BaPbZr2O6 (Pmm2) was studied in SevenNet-0 (machine-learned potential), where its volume equals 15.4 Å³ per atom. LiScF4 (R-3m) (at 2.5 GPa) was studied in DFT-PBEsol, where its volume equals 10.7 Å³ per atom. Li2Cr3TeO8 (R-3m) (+2.25% biaxial strain in the (10-10) plane) was studied in PET-OMat-S (machine-learned potential), where its volume equals 11.7 Å³ per atom. Within DFT-PBEsol, PZT 50/50 (P4mm) (under biaxial strain of -3.6% in the (100) plane) (remark: doubtful) is found to have a mean electron mass of 0.85 electron masses. In experiments on NiO (Fm-3m), the highest zone-centre phonon is 399 cm⁻¹ (at room temperature, by infrared reflectivity, on a single crystal). Within MACE-MPA-0 (machine-learned potential), rock-salt nickel oxide (under 15 GPa pressure) (remark: without LO-TO splitting) is found to have a top optical phonon of 343 cm⁻¹. AuAgPdSn (P3m1) was studied in SevenNet-l3i5 (machine-learned potential), where its energy of formation equals 0.07 eV per atom. BaSrHf2O6 (P4/mmm) (under biaxial strain of -1% in the (100) plane) was studied in DFT-PBEsol, where its lattice constant c equals 8.167 Å, its density equals 8.144 g/cm³, its mean distance to the nearest neighbour equals 2.210 Å, its shortest distance from Ba to its first shell of neighbours equals 2.909 Å, its longest distance from Ba to its first shell of neighbours equals 2.945 Å and its strain normal to the (100) plane equals 0.468 %. Ti3TaSi2Ge2 (Pmmm) was studied in DFT-PBEsol, where its volume equals 15.2 Å³ per atom. NaTaN2 (R-3m) was studied in DFT-PBE, where its calculated band gap equals 0.91 eV. Within DFT (LDA), Co2Pt3PdNi2 (Pmm2) (-3% biaxial strain in the (100) plane) is found to have a net moment of 0.80 μB per atom. SnGe4Si7 (Cm) was studied in SevenNet-0 (machine-learned potential), where its energy of formation equals 0.03 eV per atom. Within DFT-PBEsol, MnFe2Ni3 (C2/m) is found to have a shortest distance from Ni to its first shell of neighbours of 2.446 Å and a longest distance from Ni to its first shell of neighbours of 2.487 Å. Pb4SnS2Te3 (C2/m) (under biaxial strain of -1% in the (001) plane) was studied in DFT (LDA), where its energy relative to the unstrained cell equals 2.027 meV/atom and its mean in-plane stress, positive in tension equals -1.141 GPa. CdZnSc4O8 (F-43m) (+3% shear strain between [110] and [001]) was studied in DFT (LDA), where its calculated smallest direct gap equals 2.840 eV. hafnium titanate (P2_12_12) (biaxially strained by -3% in the (001) plane, cell otherwise fixed) was studied in DFT-PBE (remark: doubtful), where its mean electron mass equals 4.75 electron masses. Pt4GeSn (P-6m2) was studied in DFT-PBEsol, where its lattice constant a equals 4.450 Å, its lattice constant c equals 5.609 Å, its density equals 16.77 g/cm³ and its mean distance to the nearest neighbour equals 2.638 Å.